DFT results

compound; space group; case; theory; remark; result; experimental value
rhombohedral germanium monoselenide; R-3m, No. 166; for T = 300 K; r2SCAN+rVV10; -; "median free path (heat carriers) 35 nm; median speed (heat carriers) 2.0 km/s; median lifetime (heat carriers) 16 ps"; -
CeMg2Si2-type As2BaPd2; -; -; r2SCAN meta-GGA; -; "highest phonon frequency 231 cm-1; mean phonon frequency 115 cm-1; Debye temperature of the mean phonon frequency 221 K; widest phonon gap 0 cm-1; zero point energy 21.5 meV/atom; isochoric specific heat at 298 K 0.242 J/(g K)"; Debye temperature 248 K (CeMg2Si2-type, primitive tetragonal, single crystal, calorimetric, low-temperature heat capacity)
alpha-cristobalite silicon dioxide; P41212, No. 92; -; r2SCAN meta-GGA; -; mean longitudinal polar phonon 104 meV; -
tetragonal P3RbZn4; P4/mmm, No. 123; -; r2SCAN meta-GGA; -; formation energy -0.41 eV/atom; -
orthorhombic HfMnSe5Sr2; Cmc21, No. 36; for T = 600 K; r2SCAN+rVV10; -; "median speed (heat carriers along the best direction) 1.3 km/s; median lifetime (heat carriers along the best direction) 2.7 ps"; -
trigonal BaCa2Sb2; P-3m1, No. 164; hole-type charge carriers; r2SCAN + SOC; -; "Seebeck coefficient at 300 K (doping 1e+18 per cm³) 508 μV/K; Seebeck coefficient at 300 K (doping 1e+19 per cm³) 314 μV/K; Seebeck coefficient at 300 K (doping 1e+20 per cm³) 153 μV/K; Seebeck coefficient at 300 K (doping 1e+21 per cm³) 77 μV/K"; -
pseudobrookite O5Sc2Ti; -; hole-type charge carriers; HSE06 + SOC; -; "highest power factor over relaxation time (300 K) 12 ×10¹⁰ W/(m K² s); highest power factor over relaxation time (600 K) 29 ×10¹⁰ W/(m K² s); highest power factor over relaxation time (900 K) 40 ×10¹⁰ W/(m K² s)"; -
cubic GaPtTa; F-43m, No. 216; conduction-band electrons; HSE06 + SOC; -; highest power factor over relaxation time (with a coefficient of at least 100 microvolt per K, 600 K) 20 ×10¹⁰ W/(m K² s); -
orthorhombic AgF5Hf; Immm, No. 71; conduction-band electrons; r2SCAN + SOC; -; "highest power factor over relaxation time (300 K) 3.3 ×10¹⁰ W/(m K² s); highest power factor over relaxation time (600 K) 9.2 ×10¹⁰ W/(m K² s); highest power factor over relaxation time (900 K) 16 ×10¹⁰ W/(m K² s)"; -
orthorhombic CoMn5; Cmmm, No. 65; -; r2SCAN meta-GGA; -; "vibrational free energy (50 K) 33 meV/atom; vibrational free energy (100 K) 30 meV/atom; vibrational free energy (200 K) 13 meV/atom; vibrational free energy (298 K) -14 meV/atom; vibrational free energy (600 K) -140 meV/atom; vibrational free energy (1000 K) -367 meV/atom"; -
monoclinic BiCaLaO6Sr; Pc, No. 7; -; r2SCAN meta-GGA; signs depend on the cell's orientation; "Pockels coefficient (r62) -1.72 pm/V; Pockels coefficient (r53) -0.81 pm/V; Pockels coefficient (r33) -0.70 pm/V; Pockels coefficient (r21) -0.61 pm/V"; -
triclinic O5SeTa; P1, No. 1; -; r2SCAN meta-GGA; -; "powder d 2.92 pm/V; largest d with pump and harmonic polarised alike 4.71 pm/V; Miller ratio 0.180 pm/V"; -